{"formula": "BAl2As2Sb", "sg": "Imm2, no. 44", "case": "(100)-oriented surface, 7.8 Å film", "xc": "PBE+D3(BJ)", "remark": "doubtful: it includes the strain energy of another functional's geometry", "surface formation energy [J m-2]": 0.96}
{"formula": "rock salt PbTe", "sg": "Fm-3m, no. 225", "case": "(110)-oriented surface, 13.7 Å film", "xc": "DFT (PBEsol)", "ionization energy [eV]": 4.73, "experiment": "PbTe (Fm-3m): ionisation energy = 5 eV (photoemission threshold)"}
{"formula": "tetragonal perovskite PbTiO3", "xc": "r2SCAN meta-GGA", "remark": "doubtful: it relaxed to a cell whose proportions differ from the given one's by over 8%", "mean atomic volume [Å^3/atom]": 12.9, "experiment": "volume = 12.66 Å³/atom (90 K, diffraction)"}
{"formula": "ordered Bi2Se1.5Te1.5", "sg": "Cm, no. 8", "case": "Sb on the Bi site (site 3 of 4), 1 in 12", "xc": "rVV10", "theoretical energy of the lowest unoccupied state relative to the highest occupied state [eV]": 0.120}
{"formula": "Mg2TiGeO6", "sg": "R3, no. 146", "case": "Sb on the Mg site (site 1 of 2), 1 in 8", "xc": "DFT (PBEsol)", "lattice parameter along the a axis [angstrom]": 5.088, "cell length c [angstrom]": 13.87, "⟨dNN⟩ (dopant site, 6-fold coordination) [angstrom]": 2.247, "relative change in volume per atom [%]": 3.505}
{"formula": "ordered Mg0.25Cd0.75S0.5Se0.5", "sg": "Cm, no. 8", "case": "(010)-oriented surface, 4.2 Å film", "xc": "DFT (PBE)", "ionization energy [eV]": 6.02}
{"formula": "Ga2S3", "sg": "Imm2, no. 44", "case": "(110)-oriented surface, 13.7 Å film", "xc": "DFT-LDA", "mean nearest-neighbor separation [angstrom]": 2.231, "geometric slab thickness excluding atomic radii [angstrom]": 12.78, "minimum atomic pair distance r_min [angstrom]": 2.170}
{"formula": "TiAu2", "sg": "I4/mmm, no. 139", "case": "(001)-oriented surface, 8.5 Å film", "xc": "DFT (PBEsol)", "workfunction [eV]": 5.25}
{"formula": "ordered GaAl0.5In0.5O3", "sg": "Cm, no. 8", "xc": "WC", "electron effective mass [m_e]": 0.23}
{"formula": "α-ZnCl2", "xc": "HSE06@PBE", "theoretical Eg^dir [eV]": 5.563}
{"formula": "PdNiGaAs", "sg": "Pmn2_1, no. 31", "case": "(100)-oriented surface, 3.5 Å film", "xc": "r2SCAN meta-GGA", "mean nearest-neighbor separation [angstrom]": 2.298, "geometric slab thickness excluding atomic radii [angstrom]": 2.454, "minimum atomic pair distance r_min [angstrom]": 2.239}
{"formula": "W2C", "sg": "P-31m, no. 162", "xc": "r2SCAN meta-GGA", "electronic DOS in a window of about ±0.4 eV centered on the Fermi energy [states/eV per atom]": 0.527}